First-principles data

crystal, symmetry, case, functional, remark, result, expt.
HfZr2GeO8, Cm, -, DFT-LDA, doubtful: it includes the strain energy of another functional's geometry, formation energy -3.29 eV/atom, -
Na2MgCd, P63/mmc, -, r2SCAN+SOC, -, density of states within about 0.2 eV of the Fermi level 0.513 states/eV per atom, -
Ta2PdCoSi4, Pm, at 3 GPa, CHGNet 0.3.0 (machine-learned potential), doubtful: it relaxed to a cell whose proportions differ from the given one's by over 8%, volume 14.1 Å³/atom, -
CsCl-type CdAg, -, -, DFT (r2SCAN), -, density 9.782 g/cm³; mean distance to the nearest neighbour 2.896 Å; lattice constant a 3.344 Å; mean distance from the Cd site to its 8 nearest neighbours 2.896 Å, a = 3.332 Å (X-ray powder photographs)
orthorhombic LaCrO3, -, in the YCrO3 lattice, DFT (PBE), without LO-TO splitting, highest zone-center phonon 740 cm-1, -
KSr2AsI2, P-6m2, -, SCAN, -, formation energy -1.65 eV/atom, -
In2Ga2SSe3, P3m1, under biaxial strain of +2.4% in the (0001) plane, PBE+D3(BJ), doubtful: the gap is so narrow that the bands may be inverted, electron effective mass 0.10 m_e, -
Bi2S3, -, nanosheet, HSE06@PBE, -, electron affinity 5.18 eV, -
Sb3AsSe3, R3m, uniaxial strain ε = -2.4% along [1-100], r2SCAN+rVV10, doubtful, electron effective mass 1.76 m_e, -
YGaAl4N6, Cm, +1.5% biaxial strain in the (100) plane, GLLB-SC, -, hole mass (harmonic mean over directions) 1.239 m_e, -
CuPt-ordered GaAlAs2, R3m, uniaxial strain ε = -0.75% along [0001], DFT (PBEsol), -, lattice constant a 4.029 Å; lattice constant c 19.55 Å; density 4.469 g/cm³; mean distance to the nearest neighbour 2.455 Å; shortest distance from As to its first shell of neighbours 2.452 Å; longest distance from As to its first shell of neighbours 2.465 Å, -
Sr3PCl3, Pm-3m, -, PBE0, -, calculated band gap 3.10 eV, -